Q: What does r2SCAN meta-GGA give for Ca₃CoMnO₆ (R3̄c)?
A: The calculated band gap is 0.0 eV.
Experimentally, Ca3CoMnO6 (R-3c) has a band gap of 1.73 eV (film, UV-visible absorption).

Q: What does HSE06 hybrid DFT give for the (001) surface of Ni₂Pd₃ (C2/c) (film thickness 8.6 Å)?
A: The calculated band gap is 0.0 eV.

Task: estimate the DFT (PBEsol) result for the (10-11) surface of SrMg2As2 (P-3m1) (6.8 Å film).
Answer: calculated band gap 1.5 eV

Q: What does HSE06 hybrid DFT give for the (010) surface of Ag₂BaTe₂ (Pnma) (film thickness 4.6 Å)?
A: The calculated band gap is 2.2 eV.

Task: estimate the sX-LDA result for the (112̄0) surface of Be₂Se₅Zn₃ (R3m) (film thickness 3.8 Å).
Answer: calculated band gap 3.6 eV

Task: estimate the LAK result for the (100) surface of CdGeS₄Tl₂ (I4̄2m) (film thickness 11.5 Å).
Answer: calculated band gap 1.7 eV

Task: estimate the DFT-LDA result for HgPb₂S₃ (C2/m).
Answer: calculated band gap 0.4 eV

Task: estimate the N12-SX result for the (100) surface of K2CaBr4 (C2/m) (12.2 Å film).
Answer: calculated band gap 5.4 eV